Simulation summary

Si3GeSn2 in I-4m2, No. 119 (external pressure of 3 GPa) was studied in SevenNet-0 (machine-learned potential), where its average volume per atom equals 24.3 Å3/atom.
PtAl2 (platinum dialuminide) in I4/mmm, No. 139 was studied in DFT-LDA, where its average volume per atom equals 14.7 Å3/atom. Experimentally, PtAl2 (Fm-3m) has a volume of 17.20 Å³/atom (diffraction).
Within GGA-PBEsol, YNi2B2Ge in I4/mmm is found to have an average volume per atom of 12.9 Å3/atom.
TaMoC2 in P4/mmm was studied in r2SCAN meta-GGA, where its average volume per atom equals 10.8 Å3/atom.
ZrMoN2 (zirconium molybdenum nitride) in P-3m1, No. 164 (8% unlike-species pairs, P-3m1 ordering) was studied in PET-OMAD-S (machine-learned potential), where its average volume per atom equals 10.9 Å3/atom.
Sn3SeTe2 in C2/m (+0.8% uniaxial strain along [010]) was studied in PET-MAD-S 1.6 (machine-learned potential), where its average volume per atom equals 30.9 Å3/atom.
Within GGA-PBE, YAl3N4 (yttrium aluminum nitride) in P3m1, No. 156 is found to have an average volume per atom of 12.4 Å3/atom.
InAlS3 in Cm (-1% uniaxial strain along [010]) was studied in CHGNet 0.3.0+D3(BJ) (machine-learned potential), where its average volume per atom equals 20.2 Å3/atom.
Within GGA-PBE, HfZrTi2Si8 (hafnium zirconium titanium silicide) in Cm, No. 8 is found to have an average volume per atom of 15.5 Å3/atom.
MgZn2O3 in P3m1 (+1.5% biaxial strain in the (10-10) plane) was studied in rigid-ion Morse (force field), where its average volume per atom equals 11.9 Å3/atom.
Within PBE+D3(BJ), In5NP3As in P1 (P1 order) is found to have an average volume per atom of 24.0 Å3/atom.
TiOF2 in P4/mmm was studied in GGA-PBE, where its average volume per atom equals 14.3 Å3/atom.
Within r2SCAN+D3(BJ), Cd3Br4Cl2 in P-1 (-1.2% biaxial strain in the (100) plane) is found to have an average volume per atom of 27.3 Å3/atom.
Within GGA-PBE, γ′-Fe4C in Pm-3m is found to have an average volume per atom of 10.6 Å3/atom.
epsilon-InSe in P-6m2 was studied in PET-OMat-S+D3(BJ) (machine-learned potential), where its average volume per atom equals 29.3 Å3/atom.
Within GGA-PBE, Cu2ZnSnSe4 in I-42m (-1.2% biaxial strain in the (001) plane) is found to have an average volume per atom of 23.7 Å3/atom. When unstrained Cu2ZnSnSe4 (I-42m) is measured, the volume is 22.93 Å³/atom (diffraction).
Within DFT-LDA, GeSi3 in Pmn2_1, No. 31 (biaxial ε∥ = +0.75%, (001) plane) is found to have an average volume per atom of 20.3 Å3/atom.
Ga3InTeSe3 in P3m1, No. 156 (external pressure of 6 GPa) was studied in DFT-LDA, where its average volume per atom equals 22.8 Å3/atom.
Within GGA-PBE, Ni2AsSb in P-6m2, No. 187 (uniaxial strain ε = +1.5% along [11-20]) is found to have an average volume per atom of 16.5 Å3/atom.
Within SevenNet-0+D3(BJ) (machine-learned potential), ScLuO3 (scandium lutetium oxide) in R-3c, No. 167 is found to have an average volume per atom of 13.1 Å3/atom.
Within GGA-PBEsol, B2 nickel monoaluminide (uniaxial strain ε = +2% along [111]) is found to have an average volume per atom of 11.9 Å3/atom. In experiments on unstrained NiAl (Pm-3m), the volume is 11.96 Å³/atom (diffraction).
SnGeSeTe in R3m, No. 160 was studied in GGA-PBE, where its average volume per atom equals 28.4 Å3/atom.
MgSiN2 in P-6m2 was studied in r2SCAN+D3(BJ), where its average volume per atom equals 9.6 Å3/atom.
Within MACE-MPA-0 (machine-learned potential), CsCl-type AgLi in Pm-3m, No. 221 is found to have an average volume per atom of 16.1 Å3/atom. Experiment gives AgLi (Pm-3m) a volume of 15.90 Å³/atom (diffraction).